Calculated properties

[DFT (PBEsol)] MgSc2SnO6 in No. 146, at 8 GPa: lowest optical phonon at the zone centre (negative if imaginary) = 196.3 cm⁻¹, mean electronic relative permittivity = 4.340, long-wavelength refractive index (mean over directions) = 2.083, birefringence (extraordinary less ordinary index) = -0.068
[DFT (PBEsol)] L12 Ni3Fe in No. 221, -3% uniaxial strain along [110], other dimensions held: lowest optical phonon at the zone centre (negative if imaginary) = 216.1 cm⁻¹
[PET-OMat-S (machine-learned potential)] LaMnAsO6 in P312, on the lattice of LaMnSbO6: lowest optical phonon at the zone centre (negative if imaginary) = 83.32 cm⁻¹
[hybrid DFT (HSE06)] SnPtS2Se2 in No. 164: calculated band gap = 0.81 eV
[hybrid DFT (HSE06)] RbLiBr2 in No. 71, at 6 GPa: calculated smallest direct gap = 5.666 eV
[MS2] NiCuIn in No. 216: formation energy = 0.17 eV per atom
[r²SCAN+D3(BJ)+SOC] K2TlTaSe4 in No. 121, -2.4% biaxial strain in the (001) plane: energy relative to the unstrained cell = 5.564 meV/atom, mean in-plane stress, positive in tension = -1.262 GPa
[PET-OMAD-S (machine-learned potential)] Sc2SbSe in P4/mmm: formation energy = -1.33 eV per atom
[hybrid DFT (HSE06)] cubic Zr3N4, -1% biaxial strain in the (001) plane: volume = 10.8 Å³ per atom; vs experiment: unstrained Zr3N4 (I-43d): volume 10.94 Å³/atom (diffraction)
[r²SCAN+rVV10] ZrPt2Se4Te2 in No. 164: lowest optical phonon at the zone centre (negative if imaginary) = 24.29 cm⁻¹
[r²SCAN+SOC] BaRh3B2 in P6/mmm: density of states within about 0.2 eV of the Fermi level = 0.290 states/eV per atom
[DFT (r2SCAN)] Ag2ScInS4 in No. 82: formation energy = -0.95 eV per atom